{"formula": "WMo2", "sg": "Fmmm, orthorhombic", "case": "+1.2% shear strain between [100] and [001]", "xc": "DFT (PBEsol)", "average nearest-neighbor distance [Å]": 2.700, "distance from tungsten to the closest atom in its first coordination shell [Å]": 2.707, "longest W–X distance (X = first-shell neighbor) [Å]": 2.737}
{"formula": "Mg3Si2GeAs6", "sg": "P31m, trigonal", "xc": "LAK", "remark": "doubtful: it includes the strain energy of another functional's geometry", "formation enthalpy [eV/atom]": -0.20}
{"formula": "La2NiS4", "sg": "I4/mmm", "case": "-1% uniaxial strain along [001]", "xc": "DFT (PBE)", "mean transverse normal strain [%]": 0.240}
{"formula": "AgInCr4Se8", "sg": "F-43m, cubic", "case": "-2.25% biaxial strain in the (111) plane", "xc": "DFT (PBEsol)", "density of electronic states g(E) within roughly 0.4 eV on either side of the Fermi level [states/eV per atom]": 0.130, "near-EF spin polarization [%]": 44.63, "maximum atom-resolved spin moment [μ_B]": 2.771, "E_strained − E_unstrained [meV per atom]": 8.619, "mean in-plane stress (negative in compression) [GPa]": -2.837}
{"formula": "strontiofluorite (strontium difluoride)", "case": "+1.6% biaxial strain in the (110) plane, other dimensions held", "xc": "DFT (PBEsol)", "calculated electronic band gap [eV]": 6.66}
{"formula": "Mg3ZnS4", "sg": "P-6m2", "xc": "DFT (PBE)", "atomic volume [Å³/atom]": 21.6}
{"formula": "ReMoO6", "sg": "P6/mmm", "case": "+1% biaxial strain in the (10-10) plane", "xc": "DFT (PBE)", "calculated electronic band gap [eV]": 0.00}
{"formula": "alpha-quartz SiO2", "sg": "P3221", "case": "+0.8% biaxial strain in the (0001) plane", "xc": "non-SCC DFTB (tight binding)", "E_strained − E_unstrained [meV per atom]": 0.367, "mean in-plane stress (negative in compression) [GPa]": 0.593}
{"formula": "molybdenum(IV) sulfide", "case": "two-dimensional crystal, +0.5% biaxial strain in its plane", "xc": "DFT (PBEsol)", "IP [eV]": 6.00}
{"formula": "CaBi2SnO6", "sg": "R-3, rhombohedral", "case": "+0.75% biaxial strain in the (0001) plane", "xc": "hybrid DFT (HSE06)", "calculated electronic band gap [eV]": 4.06}
{"formula": "LiAgAu2I8", "sg": "P-1, triclinic", "xc": "SevenNet-0+D3(BJ) (machine-learned potential)", "bulk elastic modulus [GPa]": 20}
{"formula": "Hf2CN", "sg": "R-3m, rhombohedral", "case": "-2% biaxial strain in the (0001) plane", "xc": "DFT (PBEsol)", "density of electronic states g(E) within roughly 0.2 eV on either side of the Fermi level [states/eV per atom]": 0.224, "mean Fermi speed [10⁵ m/s]": 9.009, "mean in-plane stress (negative in compression) [GPa]": -12.21}
{"formula": "Cs5Cd2As3", "sg": "I4/mmm, tetragonal", "xc": "DFT (PBEsol)", "atomic volume [Å³/atom]": 34.7}
{"formula": "Bi3P4", "case": "sheet, on the lattice of Bi3Se4", "xc": "DFT (PBE)", "electron work function [eV]": 5.62}
{"formula": "CsTlPb2F6", "sg": "R3", "case": "+1% biaxial strain in the (0001) plane, other dimensions held", "xc": "DFT (PBE)", "E_strained − E_unstrained [meV per atom]": 0.346, "mean in-plane stress (negative in compression) [GPa]": 0.641}
{"formula": "Li2PbMgP2O8", "sg": "P-3", "xc": "DFT (PBE)", "calculated electronic band gap [eV]": 4.84}
{"formula": "Cd3ZnSe4", "sg": "Pm", "case": "at 8 GPa", "xc": "DFT (LDA)", "atomic volume [Å³/atom]": 23.5}
{"formula": "NaZnHCl2", "sg": "Pmmm", "case": "at 20 GPa", "xc": "DFT (PBE)", "cell length a [Å]": 3.172, "unit-cell edge length b [Å]": 3.215, "c-axis lattice parameter [Å]": 6.557, "volumetric mass density [g cm⁻³]": 3.980, "average nearest-neighbor distance [Å]": 2.140, "distance from zinc to the closest atom in its first coordination shell [Å]": 1.586}
{"formula": "Co6Pd", "sg": "P-3m1, trigonal", "case": "-0.75% biaxial strain in the (0001) plane", "xc": "PET-OMat-S (machine-learned potential)", "atomic volume [Å³/atom]": 11.5}
{"formula": "Nb2WCN2", "sg": "P3m1, trigonal", "case": "+1.6% uniaxial strain along [0001]", "xc": "DFT (PBE)", "atomic volume [Å³/atom]": 11.0}
{"formula": "SrRuO3", "sg": "I4/mcm", "case": "-1.6% biaxial strain in the (001) plane", "measured": "unstrained SrRuO3 (orthorhombic): saturation moment per atom 0.28 μB (low temperature)", "xc": "DFT (PBEsol)", "net magnetic moment μ [μB/atom]": 0.32}
{"formula": "PbGeBr2I2", "sg": "R-3m, rhombohedral", "case": "on the lattice of PbGeCl2I2", "xc": "rev-vdW-DF2", "average nearest-neighbor distance [Å]": 3.022, "⟨dNN⟩ (Br site, 3-fold coordination) [Å]": 2.858}
{"formula": "WRu11", "sg": "R32, rhombohedral", "xc": "GFN1-xTB (tight binding)", "atomic volume [Å³/atom]": 14.3}
{"formula": "Ge2HfN4", "sg": "Cc, monoclinic", "case": "+1% biaxial strain in the (100) plane", "xc": "B3LYP", "calculated minimum direct energy gap [eV]": 3.112}
{"formula": "lithium chromite", "sg": "C2/m, monoclinic", "measured": "LiCrO2 (R-3m): volume 8.76 Å³/atom (diffraction)", "xc": "SevenNet-l3i5 (machine-learned potential)", "remark": "doubtful", "atomic volume [Å³/atom]": 9.2}
{"formula": "VCr2Sn", "sg": "Fm-3m", "xc": "SevenNet-0 (machine-learned potential)", "formation enthalpy [eV/atom]": 0.10}
{"formula": "LiCu2SbI6", "sg": "P4/m, tetragonal", "xc": "DFT (PBE)", "lowest optical phonon frequency at Γ (imaginary shown as negative) [cm-1]": -102.5}
{"formula": "ScLaO3", "sg": "R3c", "xc": "SevenNet-0 (machine-learned potential)", "formation enthalpy [eV/atom]": -3.56}
{"formula": "TiCoNiSi6", "sg": "P3m1, trigonal", "case": "+4.5% shear strain between [0001] and [11-20]", "xc": "DFT (PBEsol)", "density of electronic states g(E) within roughly 0.2 eV on either side of the Fermi level [states/eV per atom]": 0.254, "E_strained − E_unstrained [meV per atom]": 9.317, "shear stress σs [GPa]": 4.793}
{"formula": "LiSbTe2", "sg": "Fd-3m, cubic", "xc": "DFT (PBEsol)", "harmonic mean of the directional hole effective masses [m_0]": 0.393, "ΔE vs. R-3m order [meV per atom]": -0.398}
{"formula": "vacancy-ordered double perovskite cesium hexaiodostannate(IV)", "xc": "DFT (r2SCAN)", "formation enthalpy [eV/atom]": -1.24}
{"formula": "CSi3", "sg": "P-4m2, tetragonal", "xc": "DFT (LDA)", "density of electronic states g(E) within roughly 0.2 eV on either side of the Fermi level [states/eV per atom]": 0.128}